Computed values

rhombohedral Sc$_{2}$SnSb (R-3m) by GGA-PBEsol => volume 24.4 Å³/atom
tetragonal V$_{2}$NbRu (P4/mmm) by r²SCAN => lattice constant a 4.330 Å, lattice constant c 3.053 Å, density 8.582 g/cm³, mean distance to the nearest neighbour 2.649 Å, mean distance from V to its 8 nearest neighbours 2.649 Å
In4AsBi3 (R3m), on the lattice of Ga4AsBi3 by r²SCAN (remark: without LO-TO splitting) => highest zone-center phonon frequency 244 cm-1
h-MgO by DFT-LDA => volume 10.7 Å³/atom; vs expt.: MgO (Fm-3m): volume 9.35 Å³/atom (300 K, diffraction)
MnAuNi (I4mm) by BLYP (remark: not the ground state) => volume 15.2 Å³/atom
SSeTe₄Zr₃ (P3m1) by rVV10 => elastic constant C33 41.76 GPa, elastic constant C44 11.65 GPa, Poisson's ratio (Hill average) 0.248
rhombohedral TaSi$_{3}$C$_{4}$ (R3m) by GGA-PBEsol (remark: without LO-TO splitting) => highest zone-center phonon frequency 825 cm-1
trigonal SiBiTe$_{3}$ (P-31m) by rVV10 (remark: doubtful) => mean electron effective mass 0.10 m_e
orthorhombic ZrAuCu$_{2}$ (Pmm2) by WC => density of states within about 0.2 eV of the Fermi level 0.543 states/eV per atom, mean Fermi velocity 4.727 10⁵ m/s
RbNaTl2BrCl3 (Pm) by HSE => calculated smallest direct gap 4.287 eV
D019 Ti$_{3}$Ga (P6$_{3}$/mmc) by PET-OMat-S (machine-learned potential) => formation energy -0.32 eV/atom
zircon-type ScVO4 (I41/amd) by r2SCAN0 => calculated smallest direct gap 5.285 eV; vs expt.: optical gap 3.49 eV (77 K, lowest band of the luminescence excitation spectrum)
InAl4P3As2 (Imm2), -1.2% biaxial strain in the (001) plane by r²SCAN => energy relative to the unstrained cell 2.506 meV/atom, mean in-plane stress, positive in tension -1.512 GPa
tetragonal MgHgTe$_{2}$ (P-4m2), +1% biaxial strain parallel to (001), zero out-of-plane strain by GGA-PBEsol => energy relative to the unstrained cell 1.742 meV/atom, mean in-plane stress, positive in tension 0.805 GPa
hexagonal Nb$_{2}$ZnC (P6$_{3}$/mmc), +2% biaxial strain parallel to (10-10), zero out-of-plane strain by GGA-PBEsol (remark: without LO-TO splitting) => highest zone-center phonon frequency 658 cm-1
WTi2Al (P42/mmc) by PET-OMAD-S (machine-learned potential) => formation energy -0.17 eV/atom
monoclinic Zn$_{2}$Cd$_{2}$Se$_{3}$Te (Pm) by r²SCAN => mean electron effective mass 0.10 m_e
Be2Zn2TeSe3 (Pm), +2% biaxial strain in the (100) plane, other dimensions held by GGA-PBEsol => static dielectric constant 9.7
Sc4Zr2ZnGaC2 (I4/mmm) by r²SCAN => density of states within about 0.4 eV of the Fermi level 0.344 states/eV per atom, highest zone-centre vibration of the computed cell 575.4 cm⁻¹
orthorhombic In$_{3}$Ga$_{3}$NPSb$_{4}$ (Pmm2) by HSE => calculated band gap 0.00 eV
tetragonal ZrAlN$_{2}$ (I4$_{1}$/amd) by GGA-PBEsol => formation energy -1.39 eV/atom
BaSr5Si2O10 (Fmm2), -2.4% biaxial strain in the (001) plane by GW (G0W0 from r2SCAN) => calculated band gap 5.70 eV
tetragonal BaAgGa$_{3}$ (I-4m2) by GGA-PBEsol => bulk modulus 57 GPa
trigonal LiAlO$_{2}$ (P3m1) by DFT-LDA (remark: doubtful: it includes the strain energy of another functional's geometry) => formation energy -3.05 eV/atom; vs expt.: LiAlO2 (phase not stated): formation enthalpy -1188.7 kJ/mol (298 K)
Ag2InCl3 (Immm) by HSEsol => calculated band gap 2.99 eV
L10 FePt (P4/mmm), +3% strain applied along the [100] axis by AM05 (remark: doubtful) => energy relative to the unstrained cell 11.41 meV/atom
2H-NbS$_{2}$, shear strain of +6.75% between the [1-100] and [0001] directions by r2SCAN+D3(BJ) => mean distance to the nearest neighbour 2.466 Å, shortest distance from S to its first shell of neighbours 2.464 Å, longest distance from S to its first shell of neighbours 2.476 Å
tetragonal Mg$_{4}$GeSe$_{5}$ (I4/m), +1.5% biaxial strain parallel to (001), zero out-of-plane strain by GGA-PBEsol (remark: without LO-TO splitting) => highest zone-center phonon frequency 214 cm-1
orthorhombic BaPt$_{2}$Au$_{3}$ (Cmmm) by HSE => formation energy -0.55 eV/atom
Pt2Cu3Ni3 (Fmmm) by WC => density of states within about 0.4 eV of the Fermi level 1.402 states/eV per atom, largest spin moment on one atom 0.000 μB
tetragonal YCu$_{3}$P (I4mm) by HSE => calculated band gap 0.00 eV
hexagonal Nb$_{4}$InC$_{2}$S (P-6m2) by DFT-LDA => density of states within about 0.2 eV of the Fermi level 0.416 states/eV per atom